Calculated properties

* HgAl$_{2}$Te$_{4}$ (space group P-42m): SCAN0 theoretical band gap 2.3 eV
* ordered As$_{2}$Te$_{1.5}$S$_{1.5}$ (space group Cm), -1.2% biaxial strain in the (001) plane: HSE06+D3 theoretical band gap 1.2 eV
* wurtz-stannite AgCd$_{2}$GaS$_{4}$, -2.4% uniaxial strain along [001]: HSE12s theoretical band gap 2.4 eV; vs lab value: unstrained AgCd2GaS4 (orthorhombic, Pmn21): optical gap 2.15 eV (300 K)
* V2MoSe4Te2 (space group P-6m2): rev-vdW-DF2 theoretical band gap 0.0 eV
* ZrPt$_{7}$ (space group I4/mmm): DFT-r2SCAN theoretical band gap 0.0 eV
* IrCo$_{4}$Ag (space group P3m1): PBEsol+DMFT theoretical band gap 0.0 eV
* CSe$_{2}$ (carbon diselenide) (space group Cmce): HISS+SOC theoretical band gap 2.7 eV
* Cs2CrF5 (space group P4/mmm), on the lattice of Cs2MoF5: GW (G0W0 from r²SCAN) theoretical band gap 6.1 eV
* Sc$_{4}$CoZnAlGa (space group R3m): DFT-PBEsol theoretical band gap 0.0 eV
* InAl4NAs4 (space group R3m): DFT-r2SCAN theoretical band gap 0.0 eV
* Fe$_{13}$Ge$_{3}$ (space group Pm-3m), +3% uniaxial strain along [111]: DFT-HSE06 theoretical band gap 0.0 eV
* TaWV$_{2}$C$_{4}$ (space group C2/m), on the lattice of ZrWV2C4: DFT-HSE06 theoretical band gap 0.0 eV
* WNi2Si2 (space group I4/mmm): PBEsol+DMFT theoretical band gap 0.0 eV
* Hf$_{9}$Ni$_{11}$ (space group I4/m), at 6 GPa: DFT-r2SCAN theoretical band gap 0.0 eV
* In$_{4}$CuO$_{7}$ (space group C2/m), at 8 GPa: HSE12s theoretical band gap 0.0 eV
* tetragonal calcium tin nitride CaSnN2 (space group P4/nmm), fixed CaZrN2 cell: DFT-PBEsol theoretical band gap 0.5 eV; vs lab value: unstrained CaSnN2 (R-3m): band gap 2.3 eV (UV-vis diffuse reflectance)
* Hf2ZrSnS8 (space group P2/m): PBE0 theoretical band gap 1.8 eV
* C18H12N2S2 (space group P-1): HSEsol theoretical band gap 0.9 eV
* Pt3SeS3Te2 (space group P3m1), P3m1 order with 0% unlike pairs: HSE06+D3(BJ) theoretical band gap 0.0 eV
* TiRhCoPb (space group F-43m): EV93 (remark: not the ground state) theoretical band gap 0.0 eV
* La$_{2}$GaAl$_{2}$Sb (space group P-6m2): DFT-HSE06 theoretical band gap 0.0 eV
* AsO (arsenic monoxide) (space group Cmc2$_{1}$), at 4.5 GPa: HSE06+D3(BJ) theoretical band gap 0.0 eV
* AsGaSe2Te (space group R3m), at 8 GPa: r²SCAN+D4 theoretical band gap 0.0 eV
* AgCu$_{4}$NiSn$_{2}$ (space group Pm), -1% biaxial strain in the (010) plane: DFT-r2SCAN theoretical band gap 0.0 eV
* C$_{9}$H$_{6}$FNO$_{3}$Se (space group P-1), on the lattice of C9H6FNO3S: rVV10 theoretical band gap 2.1 eV
* C$_{4}$H$_{12}$CuN$_{2}$O$_{4}$ (space group P2$_{1}$/c), at 2 GPa: DD-r²SCANH theoretical band gap 6.8 eV
* Ta$_{4}$VW (space group Pmmm): DFT-HSE06 theoretical band gap 0.0 eV
* Cr$_{3}$Fe (space group P6$_{3}$/mmc): optPBE-vdW theoretical band gap 0.0 eV
* CaGa$_{2}$ (space group P6/mmm): DFT-HSE06 (remark: doubtful: it relaxed to a cell whose proportions differ from the given one's by over 8%) theoretical band gap 0.0 eV
* VAl$_{2}$ (space group I4/mmm): DFT-HSE06 (remark: not the ground state) theoretical band gap 0.0 eV
* ScHfTaO$_{6}$ (space group P-31c): DFT-HSE06 theoretical band gap 5.1 eV
* CaTa$_{2}$O$_{6}$ (calcium metatantalate) (space group P4/mmm): EV93 theoretical band gap 2.4 eV; vs lab value: CaTa2O6 (phase not stated): band gap 4.0 eV